First-principles data

Task: estimate the PBEsol result for CaMgNbN3 in C2.
Answer: volume per atom 14 Å3/atom

Task: estimate the PET-OMat-S (machine-learned potential) result for CsRb3Pt2Bi4 in #38.
Answer: volume per atom 41 Å3/atom

Q: What does BLYP give for ReGaSi in #129?
A: The volume per atom is 15 Å3/atom.

In experiments on NbCo2Ga (Fm-3m), the volume is 13.17 Å³/atom (diffraction).
Q: What does MS1 give for Heusler NbCo2Ga?
A: The volume per atom is 13 Å3/atom.

As measured, CaF2 (Fm-3m) has a volume of 13.59 Å³/atom (298 K, diffraction).
Task: estimate the AFQMC result for CaF2 in Fm-3m.
Answer: volume per atom 13 Å3/atom

Task: estimate the PET-OMat-S (machine-learned potential) result for Fe3Ni in #12.
Answer: volume per atom 12 Å3/atom

Task: estimate the PBEsol result for ScTlCu2O4 in #164 (1 + 1 superlattice).
Answer: volume per atom 14 Å3/atom

Task: estimate the PET-MAD-S 1.6 (machine-learned potential) result for Y2SeSF2 in #10 (1 + 1 superlattice).
Answer: volume per atom 20 Å3/atom